Computed values

formula & space group & system & measured & functional & remark & result \\
\hline
ordered SnS1.75Se0.25 & No. 160 & - & - & PBE0@PBE & - & calculated band gap E_g 2.46 eV \\
KOs2S6 & No. 227 & 4 GPa & - & DFT (PBE) & - & density of states within about 0.4 eV of the Fermi energy 0.827 states/eV per atom \\
Ba3Hf2SnO9 & No. 164 & - & - & MACE-MPA-0 (machine-learned potential) & - & G_H 91.27 GPa; isotropic Young's modulus in the Voigt–Reuss–Hill (VRH) scheme 227.5 GPa; elastic tensor component C11 270.8 GPa; elastic tensor component C12 88.43 GPa; elastic tensor component C13 89.74 GPa; elastic tensor component C33 268.5 GPa \\
Hf2TaNi2Si3 & Cm & -1.6% biaxial strain in the (001) plane & - & DFT (PBEsol) & - & longest center-to-vertex distance in the Ta coordination polyhedron 3.432 angstrom; out-of-plane strain normal to (001) 1.353 % \\
Mo3Al & Immm & - & - & rSCAN & - & density of states within about 0.2 eV of the Fermi energy 0.718 states/eV per atom; average electron speed at the Fermi level 3.945 10⁵ m/s \\
rock-salt InAs & Fm-3m & - & bulk modulus = 40.6 GPa (6-coordinate, high-pressure phase) & RPBE & - & bulk elastic modulus 57 GPa \\
GeTe & - & 2D form & - & HSE06@PBE & - & electron affinity (EA) 3.22 eV \\
Fe7CoPdNi5 & No. 99 & - & - & rSCAN & - & magnetic moment 1.79 Bohr magnetons per atom \\
Ga2NP & P-6m2 & on the lattice of Al2NP & - & rVV10 & - & lowest optical phonon frequency at Γ (imaginary shown as negative) -227.6 cm-1 \\
Li2Sn & No. 225 & - & - & vdW-DF-C09 & - & calculated band gap E_g 0.00 eV \\
Li2CrO4 & No. 63 & - & - & DFT (PBEsol) & - & bulk elastic modulus 55 GPa \\
KScSiO4 & P63 & on the lattice of KAlSiO4 & - & HSE06 hybrid DFT & - & calculated direct band gap 6.216 eV \\
In5PSb4 & R3m & - & - & DFT (PBE) & - & cell length a 4.601 angstrom; lattice parameter c 56.38 angstrom; density ρ 5.263 g/cc; mean NN distance 2.782 angstrom; shortest P–X distance (X in the first shell) 2.591 angstrom; longest center-to-vertex distance in the P coordination polyhedron 2.744 angstrom \\
ordered In0.5Ga0.5 & No. 221 & - & - & rSCAN & - & calculated band gap E_g 0.00 eV \\
HfVO4 & No. 65 & 8 GPa & - & r2SCAN meta-GGA & - & magnetic moment 0.17 Bohr magnetons per atom \\
2H-SnS2 & P-3m1 & -1.2% biaxial strain in the (0001) plane & - & PBE+D3(BJ) & - & strain energy E_s 3.153 meV/atom; average of the two in-plane principal stresses (tension taken as positive) -1.853 GPa \\
AgCd & No. 221 & - & volume = 18.46 Å³/atom (diffraction) & PBE+D3 & - & mean atomic volume 19.1 Å^3/atom \\
FeB3N4 & P-6m2 & - & - & DFT-LDA & - & density of states within about 0.2 eV of the Fermi energy 0.177 states/eV per atom \\
MnVAsP & No. 156 & - & - & DFT (PBEsol) & - & formation energy per atom -0.55 eV/atom \\
TiTa2W3 & No. 10 & (100) biaxial strain, ε = +2.4% & - & DFT (PBE) & - & density of states within about 0.2 eV of the Fermi energy 1.058 states/eV per atom; strain energy E_s 20.46 meV/atom; average of the two in-plane principal stresses (tension taken as positive) 7.874 GPa \\
NaSr2CBr & P4mm & - & - & PET-MAD-S 1.6 (machine-learned potential) & without LO-TO splitting & highest phonon wavenumber at q = 0 (without LO–TO splitting) 337 cm-1 \\
Fe3PdN & No. 221 & - & - & MACE-MPA-0 (machine-learned potential) & - & mean atomic volume 11.3 Å^3/atom \\
ordered Zr0.5Hf0.5Si & No. 47 & - & - & DFT (PBEsol) & - & formation energy per atom -0.59 eV/atom \\
GdCo3B2 & No. 191 & uniaxial [0001] strain of +3% & - & SevenNet-l3i5 (machine-learned potential) & - & strain energy E_s 3.622 meV/atom; σ (uniaxial, tension positive) 3.674 GPa \\